Simulation summary

GGA-PBEsol gives K2NbRuO6 (space group #225) a density of states within about 0.2 eV of the Fermi energy of 0.517 states/eV per atom, a G_Hill of 117.7 GPa, a VRH Young's modulus of 293.4 GPa, a c11 of 415.6 GPa, a c12 of 80.83 GPa and a c44 of 92.74 GPa. HSE gives Ga2Al2N3P (space group #156) (+1.6% biaxial strain in the (0001) plane, other dimensions held) a density of states within about 0.2 eV of the Fermi energy of 0.019 states/eV per atom, an energy difference ΔE with respect to the unstrained lattice of 7.442 meV per atom and a mean in-plane stress σ∥ (positive = tensile) of 5.666 GPa. SCAN+rVV10 predicts that L12 VPd3 (+2.4% biaxial strain in the (111) plane, other dimensions held) (remark: not the ground state) has a density of states within about 0.2 eV of the Fermi energy of 1.195 states/eV per atom, an average Fermi velocity of 2.312 10⁵ m/s, a spin polarisation near the Fermi level of 77.58 %, a largest atomic spin magnetic moment of 1.657 Bohr magnetons, an energy difference ΔE with respect to the unstrained lattice of 21.00 meV per atom and a mean in-plane stress σ∥ (positive = tensile) of 9.736 GPa. AM05 gives HfV2C2 (space group R-3m) a density of states within about 0.2 eV of the Fermi energy of 0.436 states/eV per atom. MS-PBEl predicts that Nb5Ni (space group #65) (+2% biaxial strain in the (001) plane) has a density of states within about 0.2 eV of the Fermi energy of 1.034 states/eV per atom. r²SCAN gives fcc Cu (-1% uniaxial strain along [110]) a density of states within about 0.2 eV of the Fermi energy of 0.285 states/eV per atom, an average Fermi velocity of 11.40 10⁵ m/s, a Drude plasma energy ħω_p averaged over directions of 9.278 eV, a ρ0λ averaged over transport directions of 6.563 10⁻¹⁶ Ω m², an energy difference ΔE with respect to the unstrained lattice of 0.591 meV per atom and an axial stress under uniaxial loading (tensile positive) of -1.548 GPa. When unstrained Cu (Fm-3m) is measured, the plasma energy is 8.8 eV (by fitting optical data). BLYP predicts that HfIr2In (space group I4/mmm) has a density of states within about 0.2 eV of the Fermi energy of 0.247 states/eV per atom and an average Fermi velocity of 8.189 10⁵ m/s. vdW-DF-cx gives Ti2GaB6 (space group R-3m) a density of states within about 0.2 eV of the Fermi energy of 0.200 states/eV per atom. PBEsol+D3(BJ) gives SrMgZnAl2 (space group #119) a density of states within about 0.2 eV of the Fermi energy of 0.454 states/eV per atom. HSE gives L12 TiPt3 (space group #221) (at 12 GPa) a density of states within about 0.2 eV of the Fermi energy of 0.207 states/eV per atom and an average Fermi velocity of 3.817 10⁵ m/s. rVV10 gives Sn3Se4Te2 (space group #156) (at 1 GPa) (remark: doubtful: it relaxed to a cell whose proportions differ from the given one's by over 8%) a density of states within about 0.2 eV of the Fermi energy of 0.491 states/eV per atom. HSE gives Eu2Pd3 (space group #71) a density of states within about 0.2 eV of the Fermi energy of 0.255 states/eV per atom, a spin polarisation near the Fermi level of -4.81 % and a largest atomic spin magnetic moment of 6.967 Bohr magnetons. GGA-PBEsol predicts that AlB2-type ZrB2 has a density of states within about 0.2 eV of the Fermi energy of 0.109 states/eV per atom, a Drude plasma energy ħω_p averaged over directions of 4.461 eV, a Drude plasma frequency for light polarized in the basal plane of 4.523 eV, an intraband plasma frequency ωp (E ∥ c) of 4.334 eV, a ρ0λ averaged over transport directions of 22.66 10⁻¹⁶ Ω m² and an in-plane ρ0 × λ (⊥ c) of 21.99 10⁻¹⁶ Ω m². HSE predicts that NiSnGe (space group F-43m) has a density of states within about 0.2 eV of the Fermi energy of 0.297 states/eV per atom and an average Fermi velocity of 10.17 10⁵ m/s. HSE gives HfZr3CN3 (space group Pm-3m) a density of states within about 0.2 eV of the Fermi energy of 0.233 states/eV per atom, a G_Hill of 188.8 GPa, a VRH Young's modulus of 459.2 GPa, a c11 of 564.1 GPa, a c12 of 122.3 GPa and a c44 of 170.0 GPa. HISS gives NbAu3 (space group #129) a density of states within about 0.2 eV of the Fermi energy of 0.446 states/eV per atom. r2SCAN+rVV10 predicts that NbRuIrCo (space group #47) (+0.8% biaxial strain in the (001) plane) has a density of states within about 0.2 eV of the Fermi energy of 0.766 states/eV per atom, an average Fermi velocity of 4.297 10⁵ m/s, an energy difference ΔE with respect to the unstrained lattice of 2.627 meV per atom and a mean in-plane stress σ∥ (positive = tensile) of 3.704 GPa. LAK predicts that RuCuZn (space group #129) has a density of states within about 0.2 eV of the Fermi energy of 0.472 states/eV per atom. HSE gives CrB-type SrSi a density of states within about 0.2 eV of the Fermi energy of 0.249 states/eV per atom. HSE predicts that ScTaAg (space group #129) has a density of states within about 0.2 eV of the Fermi energy of 0.434 states/eV per atom. PBEsol+SOC predicts that Hf2CrN (space group #71) (on the lattice of Hf2TiN) has a density of states within about 0.2 eV of the Fermi energy of 0.766 states/eV per atom, a largest atomic spin magnetic moment of 1.975 Bohr magnetons and a largest magnitude of the atomic orbital moment μL of 0.029 Bohr magnetons. vdW-DF3-opt2 predicts that HfTa3Rh4 (space group #8) (+1.6% biaxial strain in the (001) plane) has a density of states within about 0.2 eV of the Fermi energy of 0.822 states/eV per atom. r²SCAN predicts that HfPdAgGa (space group F-43m) has a density of states within about 0.2 eV of the Fermi energy of 0.338 states/eV per atom, an average Fermi velocity of 5.777 10⁵ m/s, a Drude plasma energy ħω_p averaged over directions of 4.299 eV and a ρ0λ averaged over transport directions of 16.19 10⁻¹⁶ Ω m². HSE predicts that NbCr2C2N (space group Amm2) (on the lattice of NbW2C2N) has a density of states within about 0.2 eV of the Fermi energy of 0.142 states/eV per atom.